Computed values

| crystal | symmetry | case | method | remark | result | experimental value |
|---|---|---|---|---|---|---|
| γ-InSe | R3m | - | PET-MAD-S 1.6+D3(BJ) (machine-learned potential) | without LO-TO splitting | highest phonon wavenumber at q = 0 (without LO–TO splitting) 233 cm-1 | highest zone-centre phonon 227 cm⁻¹ (gamma (layered), Raman) |
| zinc-blende SiGe | - | - | GFN1-xTB (tight binding) | without LO-TO splitting | highest phonon wavenumber at q = 0 (without LO–TO splitting) 332 cm-1 | Si0.5Ge0.5 (diamond-type random alloy, Fd-3m): highest zone-centre phonon 490 cm⁻¹ (film, 300 K, Raman scattering) |
| Li4TeO5 | P-1 | under biaxial strain of -4.5% in the (010) plane | PBEsol | - | atomic volume 8.7 Å3/atom | unstrained Li4TeO5 (P-1): volume 9.12 Å³/atom (diffraction) |
| rhombohedral GeSe | R3m | +1% biaxial strain in the (0001) plane | PBEsol | - | unit-cell edge length a 3.958 angstrom; unit cell dimension c 9.708 angstrom; density 5.733 g/cc; mean nearest-neighbor separation 2.687 angstrom; shortest Ge nearest-neighbour distance 2.687 angstrom; longest Ge bond length in the first coordination shell 2.923 angstrom | unstrained GeSe (R3m): c = 10.01 Å (powder XRD); unstrained GeSe (orthorhombic, Pnma): density 5.6 g/cm³ (298 K) |
| AlGa2As3 | Imm2 | - | r2SCAN | - | unit-cell edge length a 4.014 angstrom; length of lattice vector b 12.03 angstrom; unit cell dimension c 5.666 angstrom; density 4.748 g/cc; mean nearest-neighbor separation 2.453 angstrom; shortest Al nearest-neighbour distance 2.453 angstrom | - |
| In3Mg | I4/mmm | - | MS2 | - | calculated band gap 0.00 eV | - |
| ScSi2TaO8 | I-4m2 | -1% [001] uniaxial strain | PBE | - | atomic volume 10.7 Å3/atom | - |
| NiRu2Ge2Si | P3m1 | - | MACE-MPA-0 (machine-learned potential) | - | minimum optical phonon frequency ω_min at the Γ point (imaginary modes negative) 68.96 cm-1 | - |
| NbTaAg2O6 | C2/c | - | PW91 | doubtful | hole effective mass m_h* harmonically averaged over directions 2.112 m₀ | - |
| NiCoMn | P3m1 | +3% (0001) biaxial strain, out-of-plane dimension fixed | PBEsol | doubtful | elastic strain energy 32.97 meV per atom | - |
| Tl6SiGeF14 | Cmmm | pressurized to 6 GPa | PBEsol | - | calculated lowest direct bandgap 3.264 eV | - |
| SbFeO3 | R3c | - | MACE-MPA-0 (machine-learned potential) | - | atomic volume 13.9 Å3/atom | - |
| kesterite ZnCu2SiS4 | - | - | PBEsol | - | atomic volume 17.7 Å3/atom | ZnCu2SiS4 (Pmn21): volume 18.26 Å³/atom (296 K, diffraction) |
| ErNbO4 | I-4m2 | - | MACE-MPA-0 (machine-learned potential) | without LO-TO splitting | highest phonon wavenumber at q = 0 (without LO–TO splitting) 643 cm-1 | - |
| PdGe | Pmma | - | PBEsol+SOC | - | density of states N(E) averaged over approximately E_F ± 0.2 eV 0.361 states/eV per atom | - |
| In3GaP4 | Cm | - | PET-MAD-S 1.6 (machine-learned potential) | - | ΔH_f -0.39 eV/atom | - |
| BiAgNa2Sb2 | P-4m2 | - | PBEsol | - | density 5.911 g/cc; mean nearest-neighbor separation 3.087 angstrom; unit-cell edge length a 4.682 angstrom; unit cell dimension c 7.771 angstrom; avg. NN distance at the Na site (9 neighbors) 3.431 angstrom | - |
| InVO3 | Pnma | - | PET-OMat-S (machine-learned potential) | - | isotropic shear modulus μ (Hill approximation) 58.64 GPa; VRH Young's modulus 158.3 GPa; VRH Poisson's ratio 0.349; aggregate compressional wave velocity V_P 6.380 km/s; transverse wave speed c_T in a polycrystalline solid 3.070 km/s; elastic Debye temperature θ_D 456.4 K | - |
| zinc-blende HfC | - | pressurized to 4 GPa | HSE06@PBE | doubtful: the step to a band edge, which was taken from another method's bands, may not hold here | calculated band gap 0.84 eV | - |
| D1a Ni4W | - | - | r2SCAN | - | density of states N(E) averaged over approximately E_F ± 0.2 eV 0.846 states/eV per atom | - |
| AlBP2 | P3m1 | under biaxial strain of -2% in the (0001) plane | r2SCAN | - | unit-cell edge length a 3.438 angstrom; unit cell dimension c 18.04 angstrom; density 2.691 g/cc; mean nearest-neighbor separation 2.087 angstrom; shortest B nearest-neighbour distance 1.978 angstrom; longest B bond length in the first coordination shell 2.084 angstrom | - |
| WSeO6 | P4mm | - | PET-OMAD-S (machine-learned potential) | - | isotropic shear modulus μ (Hill approximation) 67.59 GPa; VRH Young's modulus 166.0 GPa; c11 330.1 GPa; c12 135.2 GPa; c13 62.12 GPa; c33 65.13 GPa | - |
| TiO2(B) | - | under biaxial strain of -3% in the (001) plane | SevenNet-0 (machine-learned potential) | - | atomic volume 11.9 Å3/atom | unstrained TiO2 (P42/mnm): volume 10.39 Å³/atom (300 K, diffraction) |
| Sn2LaKO6 | P4/mmm | -1.5% [001] uniaxial strain | PBEsol | - | unit-cell edge length a 4.063 angstrom; unit cell dimension c 8.053 angstrom; density 6.387 g/cc; mean nearest-neighbor separation 2.176 angstrom; shortest La nearest-neighbour distance 2.677 angstrom; longest La bond length in the first coordination shell 2.873 angstrom | - |